Simulation summary

crystal, space group, system, functional, remark, result, experimental value
silver aluminum oxide AgAlO2, P6_3/mmc, -, GGA-PBEsol, -, average volume per atom 11.0 Å^3/atom, volume 11.09 Å³/atom (diffraction)
B11 ZrAg, P4/nmm, -, optB88-vdW, -, "near-Fermi-level density of states (DOS, window half-width ≈ 0.2 eV) 0.572 states/eV per atom; mean magnitude of the group velocity on the Fermi surface 4.957 10⁵ m/s", -
calcium zinc arsenide CaZn2As2, P-3m1, -, GGA-PBEsol, -, average volume per atom 20.4 Å^3/atom, volume 21.03 Å³/atom (diffraction)
NaCl-type LaTe, -, -1.5% biaxial strain parallel to (111), GGA-PBEsol, -, average volume per atom 32.4 Å^3/atom, unstrained LaTe (Fm-3m): volume 32.91 Å³/atom (diffraction)
RhNiTi2 intermetallic, P4/mmm, lattice fixed to that of RhNiAl2, r2SCAN meta-GGA, doubtful, mean magnitude of the group velocity on the Fermi surface 3.221 10⁵ m/s, -
ordered Ga0.25Al0.75N, I-42m, -1.5% biaxial strain parallel to (100), GGA-PBE, -, hole effective mass (harmonic mean over directions) 0.624 m_0; elastic strain energy 4.370 meV/atom; half-trace of the in-plane stress tensor (compression negative) -4.284 GPa, -
D019 Ti3Al, -, external pressure of 3 GPa, GGA-PBEsol, -, average volume per atom 15.7 Å^3/atom, "Ti3Al (P63/mmc) at ambient pressure: volume 16.72 Å³/atom (300 K, diffraction)"
indium fluoride InF3, R-3c, -, GGA-PBEsol, without LO-TO splitting, highest optical phonon frequency at Γ 582 cm⁻¹, -
strontium calcium tungsten oxide SrCaW2O8, I-4, -, HSE06@PBE, -, calculated bandgap 6.01 eV, -
cubic KTaO3, -, external pressure of 5 GPa, HSE06@PBE, -, calculated bandgap 3.97 eV, "KTaO3 (perovskite, Pm-3m) at ambient pressure: band gap 3.5 eV"
sodium bismuth telluride NaBiTe2, R-3m, -, rev-vdW-DF2, -, ΔEf -0.56 eV per atom, -
hafnium niobium boride HfNbB4, Pmmm, -, GGA-PBEsol, -, longitudinal acoustic velocity (polycrystalline average) 8.072 km/s; aggregate shear-wave velocity VS 5.093 km/s; elastic-constant Debye temperature TD 790.8 K, -